DFT results

Compound & Space group & System & experiment & Method & Remark & Result \\
\hline
Ra2ReTcO6 & Fm-3m & - & - & DFT (r2SCAN) & - & crystal density 10.14 g/cm^3; energy relative to the most stable decomposition products 49 meV/atom; energy of cohesion 5.63 eV per atom \\
rhombohedral NaZrS$_{2}$ & R-3m & - & - & DFT (r2SCAN) & - & crystal density 3.74 g/cm^3; energy relative to the most stable decomposition products 9 meV/atom; energy of cohesion 4.91 eV per atom; DOS(E$_{F}$) 0.37 per eV per atom \\
orthorhombic Sr$_{4}$Mn$_{3}$O$_{9}$ & Immm & - & - & r2SCAN+U & - & ΔE$_{f}$ -2.63 eV per atom \\
tetragonal Nb$_{5}$GeB$_{2}$ & I4/mcm & - & - & DFT (r2SCAN) & - & crystal density 8.04 g/cm^3; energy of cohesion 6.73 eV per atom; DOS(E$_{F}$) 0.37 per eV per atom \\
Ba2RhNbO6 & P-6m2 & - & - & DFT (r2SCAN) & the crystal is unstable & O$_{2}$ release energy 3.76 eV per molecule \\
cubic Yb$_{3}$AsN & Pm-3m & - & - & DFT (r2SCAN) & - & ΔE$_{f}$ -1.29 eV per atom \\
orthorhombic LiAgS & Fddd & - & - & r2SCAN+rVV10 & - & ΔE$_{f}$ -0.78 eV per atom \\
cubic ReC & Fm-3m & treated as non-magnetic & - & DFT (r2SCAN) & - & atomic volume 10.2 Å³/atom \\
orthorhombic NbMoS$_{2}$Br$_{2}$ & Imm2 & - & - & hybrid DFT (HSE06) & - & calculated VBM–CBM gap 1.32 eV \\
MnAl$_{2}$O$_{4}$ spinel & Fd-3m & - & - & DFT (PBE) & - & calculated lowest direct bandgap 2.30 eV \\
Zn2Ni3RuO8 & R-3m & - & - & DFT (r2SCAN) & - & atomic volume 10.3 Å³/atom \\
rhombohedral CrTiO$_{3}$ & R3c & - & - & r2SCAN+rVV10 & - & crystal density 4.96 g/cm^3; energy of cohesion 6.28 eV per atom; DOS(E$_{F}$) 0.11 per eV per atom \\
orthorhombic VO & Pmmn & - & VO (Fm-3m): volume 8.74 Å³/atom (diffraction) & HSE06+D3 & - & atomic volume 9.4 Å³/atom \\
hexagonal ScBeB & P6$_{3}$/mmc & - & - & DFT (r2SCAN) & - & bulk modulus 134 GPa \\
tetragonal Cs$_{2}$CuAuCl$_{6}$ & I4/mmm & - & - & HSEsol & - & calculated lowest direct bandgap 1.43 eV; calculated band gap with SOC 1.44 eV; crystal density 4.39 g/cm^3; energy relative to the most stable decomposition products 6 meV/atom \\
Ba3Sr2F10 & R-3m & - & - & DFT (r2SCAN) & - & crystal density 4.69 g/cm^3; energy relative to the most stable decomposition products 14 meV/atom; energy of cohesion 5.42 eV per atom \\